First-principles data

Crystal	Symmetry	Method	Calculated VBM–CBM gap [eV]	measured
Rb2CeYS4	P2/m	HSE06	2.87	-
C<sub>17</sub>H<sub>17</sub>N<sub>3</sub>	No. 2	HSE06	4.44	-
Mg<sub>3</sub>AsN	No. 127	HSE06	2.25	-
Ba<sub>2</sub>BN<sub>2</sub>Br	No. 166	HSE06	3.34	-
Sc<sub>4</sub>Ag<sub>3</sub>Sn	No. 123	r2SCAN	0.00	-
TlIrO<sub>3</sub>	No. 148	HSE06	0.75	-
Ba3AgNb2O9	C2/m	HSE06	2.07	-
Au<sub>2</sub>PbBi	No. 38	r2SCAN	0.00	-
Cu2WO4	P-1	HSE06	2.35	Cu2WO4 (P1): band gap 1.97 eV (powder, diffuse reflectance)
U3Pt3Sn4	I-43d	HSE06	0.00	-
KPb<sub>2</sub>SbCl<sub>8</sub>	No. 10	r2SCAN+rVV10	2.67	-
Li<sub>6</sub>Mn<sub>5</sub>O<sub>10</sub>	No. 8	HSE06	2.19	-